{"formula": "TiRu₃CN₃", "sg": "P3m1", "xc": "PET-OMat-S (machine-learned potential)", "remark": "without LO-TO splitting", "highest Γ-point phonon frequency [cm-1]": 644}
{"formula": "MgTiO₃", "sg": "P4mm", "xc": "r2SCAN+D3(BJ)-ATM", "remark": "doubtful", "hole eff. mass (directional harmonic avg.) [m₀]": 1.381}
{"formula": "VSn₃S₇Se", "sg": "P3m1", "case": "-1% biaxial strain in the (0001) plane", "xc": "LDA", "DOS near E_F (about ±0.4 eV) [states/eV per atom]": 0.294, "spin polarisation near the Fermi level [%]": 66.54, "largest single-site spin moment (m_max) [Bohr magnetons]": 1.431}
{"formula": "Ti3Ru5RhAl3", "sg": "P4mm", "case": "+4.5% uniaxial strain along [100], other dimensions held", "xc": "PBE", "DOS near E_F (about ±0.4 eV) [states/eV per atom]": 0.468, "E(ε) − E(0) [meV atom⁻¹]": 28.09, "uniaxial tensile stress (negative in compression) [GPa]": 13.88}
{"formula": "B1 AlN", "xc": "PW91", "mean atomic volume [Å³ per atom]": 8.4, "lab value": "AlN (P63mc): volume 10.43 Å³/atom (diffraction)"}
{"formula": "ZnTe", "sg": "F-43m", "case": "+0.75% biaxial strain in the (001) plane", "xc": "PBEsol", "mean atomic volume [Å³ per atom]": 28.1, "lab value": "unstrained ZnTe (F-43m): volume 28.22 Å³/atom (diffraction)"}
{"formula": "In₃PAsSb", "sg": "Cm", "xc": "PBEsol", "crystal density [g/cm³]": 5.420, "mean distance to the closest neighbouring atom [Å]": 2.611, "length of lattice vector a [Å]": 14.45, "lattice parameter b [Å]": 4.355, "lattice parameter c [Å]": 6.156, "β angle of the conventional unit cell [degrees]": 115.2}
{"formula": "V4CN3", "sg": "Pm-3m", "xc": "SevenNet-l3i5 (machine-learned potential)", "G_H [GPa]": 67.42, "VRH-averaged elastic modulus E [GPa]": 188.9, "elastic stiffness c11 [GPa]": 560.0, "elastic stiffness c12 [GPa]": 194.8, "elastic stiffness c44 [GPa]": 29.36, "Poisson's ratio ν_H in the Hill approximation": 0.401}
{"formula": "Zr₃GeO₈", "sg": "Pmm2", "xc": "revPBE", "calculated minimum vertical band gap [eV]": 2.184}
{"formula": "ScB5N6", "sg": "Amm2", "case": "on the lattice of AlB5N6", "xc": "PBE+D3(BJ)", "remark": "doubtful", "hole eff. mass (directional harmonic avg.) [m₀]": 1.142}
{"formula": "ordered Mo₀.₅W₀.₅O₃", "sg": "P4mm", "case": "+0.75% biaxial strain in the (001) plane", "xc": "r2SCAN", "lattice strain Δd/d_0 of the (001) planes [%]": -0.759}
{"formula": "H₃OBr", "case": "two-dimensional structure", "xc": "PBE", "calculated minimum vertical band gap [eV]": 5.355}
{"formula": "K₂TaNbO₆", "sg": "P4mm", "case": "-1% biaxial strain in the (001) plane", "xc": "GW (G0W0 from PBE)", "calculated VBM–CBM gap [eV]": 2.85, "lab value": "unstrained KTa0.5Nb0.5O3 (alloy): band gap 3.6 eV"}
{"formula": "Mn₃FeSi₄", "sg": "R3", "xc": "LDA", "DOS near E_F (about ±0.2 eV) [states/eV per atom]": 0.757, "spin polarisation near the Fermi level [%]": -41.26, "largest single-site spin moment (m_max) [Bohr magnetons]": 0.908}
{"formula": "CuCl", "sg": "Fm3̄m", "xc": "GFN1-xTB (tight binding)", "mean atomic volume [Å³ per atom]": 16.7, "lab value": "CuCl (P63mc): volume 21.25 Å³/atom (diffraction)"}
{"formula": "ScGa₃O₆", "sg": "Cm", "case": "+3% biaxial strain in the (001) plane", "xc": "PBEsol", "E(ε) − E(0) [meV atom⁻¹]": 10.58, "average in-plane stress (σ_xx + σ_yy)/2 (tensile > 0) [GPa]": 5.457}
{"formula": "Sr2NbTiO6", "sg": "P4/mmm", "case": "-0.5% biaxial strain in the (001) plane", "xc": "SevenNet-l3i5 (machine-learned potential)", "mean atomic volume [Å³ per atom]": 12.9}
{"formula": "cubic perovskite PbMoO3", "sg": "Pm-3m", "xc": "PW91", "DOS near E_F (about ±0.2 eV) [states/eV per atom]": 0.427}
{"formula": "ordered Ge₁.₅Si₁.₅N₄", "sg": "R3", "xc": "PBE", "bulk modulus B [GPa]": 218}
{"formula": "Y2Si2O7", "sg": "P21/m", "case": "-2% uniaxial strain along [100]", "xc": "PBEsol", "longest center-to-vertex distance in the O coordination polyhedron [Å]": 1.688, "average transverse strain [%]": 0.620}
{"formula": "Rb₂NaYF₆", "sg": "Fm3̄m", "case": "on the lattice of Cs2NaYF6", "xc": "revPBE", "conduction-band effective mass [m₀]": 0.55}
{"formula": "CuAl₃", "sg": "Pm3̄m", "xc": "r2SCAN", "mean atomic volume [Å³ per atom]": 14.7}
{"formula": "CsSnBrI₂ perovskite", "sg": "P4/mmm", "case": "-1.5% biaxial strain in the (001) plane", "xc": "r2SCAN", "lattice strain Δd/d_0 of the (001) planes [%]": 0.463}
{"formula": "SrCaFe2O6", "sg": "P4/mmm", "xc": "LDA", "DOS near E_F (about ±0.2 eV) [states/eV per atom]": 0.234, "spin polarisation near the Fermi level [%]": -32.23, "largest single-site spin moment (m_max) [Bohr magnetons]": 2.636}
{"formula": "Ge5Si3", "sg": "Cm", "case": "+3% biaxial strain in the (001) plane, other dimensions held", "xc": "optB88-vdW", "E(ε) − E(0) [meV atom⁻¹]": 19.60, "average in-plane stress (σ_xx + σ_yy)/2 (tensile > 0) [GPa]": 4.267}
{"formula": "Pb₂ZrTiO₆", "sg": "P4/mmm", "case": "at 4.5 GPa", "xc": "PBEsol", "length of lattice vector a [Å]": 4.022, "lattice parameter c [Å]": 7.961, "crystal density [g/cm³]": 8.376, "mean distance to the closest neighbouring atom [Å]": 2.124, "min. O–1NN distance [Å]": 1.892, "longest center-to-vertex distance in the O coordination polyhedron [Å]": 2.088}
{"formula": "ordered MoSe₁.₇₅S₀.₂₅", "case": "two-dimensional structure, +2% biaxial strain in its plane", "xc": "PW91", "conduction-band effective mass [m₀]": 0.48}
{"formula": "Nb₂V₂CN₃", "sg": "Cm", "case": "-2% uniaxial strain along [001]", "xc": "PET-OMAD-S (machine-learned potential)", "mean atomic volume [Å³ per atom]": 9.6}
{"formula": "dolomite-type BaB₂SnO₆", "xc": "r2SCAN", "E_f [eV/atom]": -2.64}
{"formula": "NbN", "sg": "P6₃mc", "xc": "PBEsol", "DOS near E_F (about ±0.2 eV) [states/eV per atom]": 0.292, "mean Fermi speed [10⁵ m/s]": 3.277}
{"formula": "WMo₂N₃", "sg": "C2/m", "case": "C2/m order with 33% unlike pairs", "xc": "PET-OMAD-S (machine-learned potential)", "mean atomic volume [Å³ per atom]": 9.8}
{"formula": "HfSeTe", "case": "two-dimensional structure, on the lattice of WSeTe", "xc": "PW91", "DOS near E_F (about ±0.2 eV) [states/eV per atom]": 0.806}